Formula  Symmetry  Case  Method  Remark  Result  experiment
Au1 In1  P4/mmm  (110) face, 15.6 Å thin film  WC  doubtful  density of states within about 0.2 eV of the Fermi level 0.314 states/eV per atom  -
PtAl  P4/mmm  -  PBEsol  -  density of states within about 0.2 eV of the Fermi level 0.348 states/eV per atom; mean Fermi velocity 8.769 10⁵ m/s  -
Co1 Ge1 Ni1 Si1  Pmm2  (110) face, 8.9 Å thin film  PBEsol  -  density of states within about 0.2 eV of the Fermi level 0.650 states/eV per atom  -
C2 Ge1 Si3  P3m1  (11$\bar{2}$0) face, 9.8 Å thin film  LDA  -  density of states within about 0.2 eV of the Fermi level 0.079 states/eV per atom  -
Co1 I2  P$\bar{3}$m1  isolated sheet, N = 2 layers  rev-vdW-DF2  -  density of states within about 0.2 eV of the Fermi level 0.862 states/eV per atom; spin polarisation near the Fermi level 98.23 %; largest spin moment on one atom 0.900 μB  -
C4 Co1 Sc3  Immm  (010) face, 8.6 Å thin film  PBEsol  -  density of states within about 0.2 eV of the Fermi level 0.704 states/eV per atom  -
rock-salt TiN  Fm-3m  (001) surface, 10.6 Å film  LDA  -  density of states within about 0.2 eV of the Fermi level 0.398 states/eV per atom  -
Ag1 Cu1 In4  I422  -  AM05  -  density of states within about 0.2 eV of the Fermi level 0.388 states/eV per atom  -
Au3 Cd2  C2/m  (001) face, 9.5 Å thin film  PBEsol+D3(BJ)  -  density of states within about 0.2 eV of the Fermi level 0.304 states/eV per atom  -
Nb1 Si4 Ti1  F222  (110) face, 8.3 Å thin film  revPBE  -  density of states within about 0.2 eV of the Fermi level 0.519 states/eV per atom  -
Mo2 Se1 Te3  Pm  isolated sheet, 1 ML  LDA  -  density of states within about 0.2 eV of the Fermi level 0.330 states/eV per atom  -
Fe2CoNi  P4/mmm  -  WC  -  density of states within about 0.2 eV of the Fermi level 1.156 states/eV per atom; mean Fermi velocity 2.389 10⁵ m/s; spin polarisation near the Fermi level -74.92 %; largest spin moment on one atom 2.768 μB  -
Se2 V1  P$\bar{3}$m1  -  LDA  not the ground state  density of states within about 0.2 eV of the Fermi level 0.796 states/eV per atom; mean Fermi velocity 3.074 10⁵ m/s; largest spin moment on one atom 0.000 μB  -
C2 Nb1 Ta1  P$\bar{3}$m1  -  PBE  -  density of states within about 0.2 eV of the Fermi level 0.430 states/eV per atom; mean Fermi velocity 4.375 10⁵ m/s  -
C1 Hf2 N3 Zr2  R3m  (11$\bar{2}$0) face, 6.4 Å thin film  r2SCAN  doubtful  density of states within about 0.2 eV of the Fermi level 0.445 states/eV per atom  -
TiSi  Cmmm  (010) surface, 4.2 Å film  PBE  -  density of states within about 0.2 eV of the Fermi level 0.528 states/eV per atom  -
L12 Fe$_{3}$Ge  -  -  LDA  -  density of states within about 0.2 eV of the Fermi level 0.837 states/eV per atom; mean Fermi velocity 2.777 10⁵ m/s; spin polarisation near the Fermi level -31.25 %; largest spin moment on one atom 2.335 μB  ordered moment 2.2 μB (for Fe, by magnetisation measurements)
Cu1 Pt1 Sn2  P$\bar{3}$m1  (10$\bar{1}$0) face, 10.6 Å thin film  RPBE  doubtful: the k-mesh, or the interpolation on it, may be too coarse  density of states within about 0.2 eV of the Fermi level 0.465 states/eV per atom  -
WC-type NbN  -  (11$\bar{2}$0) face, 7.3 Å thin film  PBE  -  density of states within about 0.2 eV of the Fermi level 0.559 states/eV per atom  -
GaSb  I-4m2  (100) surface, 16.6 Å film  PBE  -  density of states within about 0.2 eV of the Fermi level 0.437 states/eV per atom  -
Ni1 Ru1 Si2  P4/mmm  (110) face, 8.2 Å thin film  PBEsol  -  density of states within about 0.2 eV of the Fermi level 0.570 states/eV per atom  -
Hf1 N1  P6$_{3}$/mmc  (10$\bar{1}$0) face, 8.1 Å thin film  RPBE  -  density of states within about 0.2 eV of the Fermi level 0.329 states/eV per atom  -
Si2 Ti1 Zr1  Pmc2$_{1}$  (010) face, 10.3 Å thin film  PBE  -  density of states within about 0.2 eV of the Fermi level 0.724 states/eV per atom  -
Lu1 Mg3  Pm$\bar{3}$m  (111) face, 7.8 Å thin film  PBE  -  density of states within about 0.2 eV of the Fermi level 0.838 states/eV per atom  -
Ge1 Si1 W1  I4mm  (100) face, 4.9 Å thin film  PBEsol  -  density of states within about 0.2 eV of the Fermi level 0.479 states/eV per atom  -
C40 TaSi$_{2}$  P6$_{2}$22  (0001) face, 13.1 Å thin film  PBEsol  -  density of states within about 0.2 eV of the Fermi level 0.638 states/eV per atom  -
GdC2  I4/mmm  -  r2SCAN+rVV10  not the ground state  density of states within about 0.2 eV of the Fermi level 0.264 states/eV per atom; mean Fermi velocity 8.681 10⁵ m/s; spin polarisation near the Fermi level -9.84 %; largest spin moment on one atom 6.758 μB  -
RuCuAl4  P4/nmm  (100) surface, 4.1 Å film  WC  -  density of states within about 0.2 eV of the Fermi level 0.597 states/eV per atom  -
Cr1 Ge2 Mn1  Fm$\bar{3}$m  -  PBE  -  density of states within about 0.2 eV of the Fermi level 0.385 states/eV per atom; mean Fermi velocity 4.648 10⁵ m/s; spin polarisation near the Fermi level -40.14 %; largest spin moment on one atom 2.792 μB  -
B2 RuTi  Pm$\bar{3}$m  (110) face, 6.5 Å thin film  PBE  -  density of states within about 0.2 eV of the Fermi level 0.758 states/eV per atom  -
P1 Te2 Ti2  R$\bar{3}$m  isolated sheet, N = 2 layers  r2SCAN+rVV10  -  density of states within about 0.2 eV of the Fermi level 0.398 states/eV per atom  -
Re1 W2  Fmmm  (001) face, 13.3 Å thin film  PBE  -  density of states within about 0.2 eV of the Fermi level 0.926 states/eV per atom  -